Simulation summary

- gallium phosphide GaP [P63/mmc], 2 GPa: r2SCAN meta-GGA V/N 16.6 Å^3/atom [measured: GaP (F-43m) at ambient pressure: volume = 20.24 Å³/atom (diffraction)]
- Cd5STe4 [R3m], +1.6% uniaxial strain along [1-100], other dimensions held: rVV10 (remark: doubtful: the gap is so narrow that the bands may be crossed or inverted) theoretical bandgap 0.06 eV
- Sc2InYN4 [Cmmm]: PET-OMAD-S+D3(BJ) (machine-learned potential) formation energy per atom -1.54 eV atom⁻¹
- Cd2Zn2STe3 [Pmm2]: r2SCAN meta-GGA mass density 5.475 g cm⁻³, mean nearest-neighbor separation 2.608 Å, a-axis lattice constant 4.329 Å, b 4.376 Å, lattice constant c 12.34 Å, mean Zn-site bond distance (CN = 4) 2.595 Å
- Ba4As2HBr [R-3m]: HSE06 hybrid DFT theoretical minimum direct energy gap 1.952 eV
- calcium sulfide CaS2 [I4/mcm]: AK13 average electron effective mass 0.73 mₑ
- zirconium nitride Zr2N [I41/amd], under biaxial strain of +4.5% in the (001) plane: HSE06 hybrid DFT electronic density of states near the Fermi level (within about 0.2 eV) 0.421 states/eV per atom, strain energy 68.61 meV per atom, average in-plane stress (σ_xx + σ_yy)/2 (tensile > 0) 13.34 GPa
- barium platinum zinc silicide BaPtZn2Si [I4mm]: r2SCAN meta-GGA V/N 20.6 Å^3/atom
- NaCl-type GaTe: DFT (PBEsol) electronic density of states near the Fermi level (within about 0.2 eV) 0.386 states/eV per atom, average Fermi velocity 11.79 10⁵ m/s
- Rh2Sn3Pb intermetallic [Fmm2]: WC electronic density of states near the Fermi level (within about 0.2 eV) 0.436 states/eV per atom
- Cd2HgZnS4 [R3m]: HSE06 hybrid DFT lowest zone-center optical phonon frequency (negative if imaginary) 29.03 cm-1
- cesium barium hydride Cs2BaH4 [I4/mmm]: TPSS formation energy per atom -0.29 eV atom⁻¹